HSE06 gives the (11-20) surface plane of TiCaSb2 in R3m (6.0 Å thick film) a calculated band gap of 0.54 eV.
HSE06 predicts that ZrScP2 in R-3m has a calculated band gap of 0.00 eV.
HSE06 gives a free-standing 2D crystal of CoTeS in P3m1 (2 layers thick) a calculated band gap of 0.00 eV.
HSE06 gives the (001) surface plane of Ni5Fe2 in C2/c (12.7 Å thick film) a calculated band gap of 0.00 eV.
HSE06 predicts that a (110) film of Zr3Te (about 10 Å thick, with Se for the outermost Te) has a calculated band gap of 0.00 eV.
LDA+SOC gives the (001) surface plane of WUC2 in Pnma (11.0 Å thick film) a calculated band gap of 0.00 eV.
LC-ωPBE predicts that Si5C3 in I-42m has a calculated band gap of 5.50 eV.
HSE06 predicts that Cd4Mg2SSe5 in P1 has a calculated band gap of 2.35 eV.
HSE06 predicts that Sn3GeO8 in Immm has a calculated band gap of 2.98 eV.
HISS predicts that CdTl3Sb in P21/m has a calculated band gap of 0.00 eV.
rVV10 gives WSTe in Pmma a calculated band gap of 0.68 eV.
HSE06 predicts that the (001) surface plane of perovskite IrSrO3 in Pnma (11.0 Å thick film) has a calculated band gap of 0.50 eV. Measurements on bulk IrSrO3 (Pnma) find a band gap of 0 eV (a metal, no gap).
r2SCAN+rVV10 gives the (10-10) surface plane of CdSr2O3 in P-3m1 (12.3 Å thick film) a calculated band gap of 1.77 eV.
HSE06 predicts that the (100) surface plane of Co2ZrP2 in I4/mmm (7.3 Å thick film) has a calculated band gap of 0.00 eV.
HSE06 predicts that the (110) surface plane of CaSrBa2 in P4mm (6.8 Å thick film) has a calculated band gap of 0.00 eV.
vdW-DF3-opt1 predicts that Sn2Ba3 in P43212 has a calculated band gap of 0.46 eV.